Calculated properties

CoPt2Ni (space group #47), (110)-oriented surface, 6.5-Å-thick slab | PBE | work function Φ 5.22 eV
BN (space group #36), neutral B interstitial, 32-atom supercell at +1% (11-20) epitaxial strain | PBEsol | total magnetization of the cell 0.906 μB | largest atomic spin magnetic moment 0.330 μB
L10 FeNi (space group #123), (110)-oriented surface, 5.2-Å-thick slab | r2SCAN | computed bandgap energy 0.00 eV
ZrGa2-type TiAl2, (100)-oriented surface, 7.8-Å-thick slab | PBEsol | mean nearest-neighbour (NN) spacing 2.731 angstrom | distance between the top and bottom atomic planes of the slab 6.043 angstrom | minimum nearest-neighbour distance 2.708 angstrom
WSTe (space group #160) | PBE+D3(BJ) | volume 20.3 Å³ per atom
NiAl6 (space group #166), (11-20)-oriented surface, 7.0-Å-thick slab | PBEsol | DOS near EF (about ±0.2 eV) 0.448 states/eV per atom
TiSi (space group #225) | PBEsol (remark: doubtful: it includes the strain energy of another functional's geometry) | ΔHf -0.48 eV per atom; vs lab value: TiSi (Pnma): formation enthalpy -143 kJ/mol (mass spectrometry)
WMoS2Se2 (space group #156), Cl dopant on a S site (next to 3 Mo), biaxial ε∥ = -1.5% on (0001), doping level 1/8 | PBEsol (remark: doubtful: it includes the strain energy of another functional's geometry) | substitution energy 1.10 eV
NbC (space group #71) | WC | DOS near EF (about ±0.4 eV) 0.359 states/eV per atom
Pt2S2SeTe (space group #6), I dopant on a Se site, 1 out of 4 | PBE+D3(BJ) | cell parameter a 4.767 angstrom | b 3.776 angstrom | lattice parameter c 6.556 angstrom | ⟨d⟩ from the doped site to its 3 NNs 2.690 angstrom | volume change per atom 2.213 %
Zr3CN (space group #148) | PBEsol | cell parameter a 5.652 angstrom | lattice parameter c 15.80 angstrom
CoNi2RuSi8 (space group P4/mmm) | PET-OMat-S (machine-learned potential) | ΔHf -0.39 eV per atom
VTaC2 (space group #123), neutral N interstitial, 32-atom host supercell | PBE | DOS near EF (about ±0.4 eV) 0.437 states/eV per atom
Cs2BrI (space group #123), (110)-oriented surface, 12.4-Å-thick slab | PBE | electron affinity 1.42 eV
Ga2AlAsSb2 (space group P3m1), (11-20) surface, 8.5 Å film | PBEsol | E_surf 0.56 J/m2
anosovite-type Ta3N5, (010)-oriented surface, 10.2-Å-thick slab | RPBE | electron affinity 4.63 eV